{"compound": "NbMoSe4", "space_group": "Pmma", "system": "S incorporated on the Se sublattice (next to 1 Mo and 2 Nb), substitution level 1/16", "method": "r2SCAN+D3(BJ)", "remark": "doubtful: the cells may differ in a second way, such as a distortion that only some of them made, so their differences needn't come from the stated change", "electronic density of states near the Fermi level (within about 0.4 eV) [states/eV per atom]": 0.409}
{"compound": "WMoS2Se2", "space_group": "P-6m2", "system": "F incorporated on the S sublattice, substitution level 1/8", "method": "PBE+D3(BJ)", "cell length a [angstrom]": 3.209, "lattice parameter c [angstrom]": 12.37, "average distance from the impurity site to the 3 nearest atoms [angstrom]": 2.291, "relative change in volume per atom [%]": -0.689}
{"compound": "zincblende CdO (110)", "system": "film thickness 7.3 Å", "method": "PBE", "mean distance to the closest neighbouring atom [angstrom]": 2.147, "distance between the top and bottom atomic planes of the slab [angstrom]": 5.465, "smallest interatomic separation [angstrom]": 2.095}
{"compound": "In3AlGa2N6", "space_group": "P31m", "system": "neutral Ga-on-In antisite, 36-atom cell", "method": "PBE", "computed max. energy gap near EF [eV]": 0.810, "computed energy gap between occupied and unoccupied states [eV]": 0.810}
{"compound": "Y2BiNbO7", "space_group": "Imma", "method": "PBE", "enthalpy of formation [eV atom⁻¹]": -2.8}
{"compound": "chalcopyrite AgAlS2", "system": "Ga incorporated on the Al sublattice, substitution level 1/8", "method": "HSE06@PBE", "computed max. energy gap near EF [eV]": 3.019, "computed energy gap between occupied and unoccupied states [eV]": 3.019, "experimental value": "undoped AgAlS2 (I-42d): band gap = 3.13 eV (single crystal, room-temperature gap)"}
{"compound": "SiC", "space_group": "P3m1", "system": "P incorporated on the C sublattice (site 5 of 5), substitution level 1/20", "method": "LAK", "remark": "doubtful", "total magnetization of the cell [Bohr magnetons]": 0.250, "maximum atom-resolved spin moment [Bohr magnetons]": 0.016}
{"compound": "GeSiN2O", "space_group": "Cm", "system": "(010) surface, 4.5 Å film", "method": "HSE03", "computed bandgap [eV]": 1.5}